Compound & Symmetry & Case & Theory & Remark & Result & measured \\
\hline
SrCaLa4In2N2 & I4/mmm & +3.6% uniaxial strain along [110] & PBEsol & - & lowest optical phonon at the zone centre (negative if imaginary) -66.13 cm⁻¹ & - \\
K1 O1 Rb5 S1 Te1 & P4mm & - & SevenNet-l3i5 (machine-learned potential) & - & shear modulus (Hill average) 2.40 GPa; Young's modulus (Hill average) 6.74 GPa; elastic constant C11 19.57 GPa; elastic constant C12 4.90 GPa; elastic constant C13 9.99 GPa; elastic constant C33 20.59 GPa & - \\
Hf1 Ni6 Sc3 Zr2 & C2/m & - & PET-OMat-S (machine-learned potential) & - & shear modulus (Hill average) 30.09 GPa; Young's modulus (Hill average) 83.39 GPa; Poisson's ratio (Hill average) 0.385; longitudinal speed of sound in a polycrystal 4.705 km/s; transverse speed of sound in a polycrystal 2.032 km/s; elastic Debye temperature 270.7 K & - \\
Ag2 Al3 & P$\bar{3}$m1 & - & HSE06 & - & volume 17.9 Å³/atom & - \\
Be2 Li3 Na1 Te4 & Cm & - & r²SCAN & - & mean electron effective mass 0.68 m_e & - \\
F6 Hg1 Rb1 Sc1 & P312 & +1.2% [11$\bar{2}$0] uniaxial strain & SOGGA11-X & - & theoretical band gap 7.71 eV & - \\
Pb1 Sb1 Te3 & P2$_1$/m & - & LDA & - & density of states within about 0.2 eV of the Fermi level 0.489 states/eV per atom; shear modulus (Hill average) 10.67 GPa; Young's modulus (Hill average) 29.69 GPa; Poisson's ratio (Hill average) 0.391 & - \\
IrPtCu2 & P4mm & - & vdW-DF3-opt1 & - & volume 13.1 Å³/atom & - \\
SnB2TiSe6 & R-3 & - & r²SCAN & without LO-TO splitting & highest zone-center phonon frequency 706 cm-1 & - \\
O4 Pt1 Sr2 & Cmmm & - & r²SCAN & - & hole mass (harmonic mean over directions) 1.491 m_e & - \\
K2 Li4 P1 Sb1 & Pmm2 & - & PET-MAD-S 1.6 (machine-learned potential) & - & lowest optical phonon at the zone centre (negative if imaginary) 73.93 cm⁻¹ & - \\
Ag1 Ga1 Mg2 O4 & I$\bar{4}$2m & +3.38% [001]/[100] shear strain & PBEsol & - & energy relative to the unstrained cell 2.253 meV/atom; shear stress 1.702 GPa & - \\
ScCu5 & F-43m & - & PET-OMat-S (machine-learned potential) & - & formation energy -0.16 eV/atom & - \\
Ba2 Mo1 O8 W1 & I$\bar{4}$ & - & r²SCAN & - & formation energy -2.82 eV/atom & - \\
Al2 Hf3 Li1 & P4/mmm & - & r²SCAN+SOC & - & density of states within about 0.2 eV of the Fermi level 0.707 states/eV per atom & - \\
B8 BaO & - & - & HSE06 & - & theoretical smallest direct gap 3.869 eV & BaO (NaCl type, Fm-3m): smallest direct gap = 3.98 eV (single crystal, 2 K, direct gap at X point) \\
Al1 In1 Ra1 Te4 & I222 & +1.2% [100] uniaxial strain & HSE06 & - & lowest optical phonon at the zone centre (negative if imaginary) 25.44 cm⁻¹ & - \\
Br1 H1 S1 Tl2 & P2$_1$/m & - & r²SCAN & - & lowest optical phonon at the zone centre (negative if imaginary) 23.74 cm⁻¹; mean electronic relative permittivity 5.633; long-wavelength refractive index (mean over directions) 2.373 & - \\
Cd1 Se1 & P3$_2$21 & - & r²SCAN+D3(BJ) & - & volume 24.3 Å³/atom & Cd1 Se1 (P63mc): volume = 28.05 Å³/atom (diffraction) \\
Al1 Au1 Sc1 Zn1 & F$\bar{4}$3m & - & r²SCAN & without LO-TO splitting & highest zone-center phonon frequency 241 cm-1 & - \\
WPdPt & Cmcm & - & revTPSS & - & density of states within about 0.2 eV of the Fermi level 0.632 states/eV per atom & - \\
C1 Ge3 & P3m1 & (10$\bar{1}$0) plane strained biaxially by -2.4% & r²SCAN & - & theoretical band gap 0.00 eV & - \\
Ca2VAsO7 & Cm & +1% uniaxial strain along [100] & mBEEF & - & theoretical smallest direct gap 4.059 eV & - \\
Ba1 Cd2 La1 Zn2 & P$\bar{3}$m1 & - & r²SCAN & - & density of states within about 0.2 eV of the Fermi level 0.862 states/eV per atom; Drude plasma energy (mean over directions) 3.437 eV; Drude plasma energy (in the basal plane) 4.028 eV; Drude plasma energy (along c) 1.729 eV; resistivity times mean free path, ρλ (mean over directions) 17.20 10⁻¹⁶ Ω m²; resistivity times mean free path, ρλ (in the basal plane) 13.32 10⁻¹⁶ Ω m² & - \\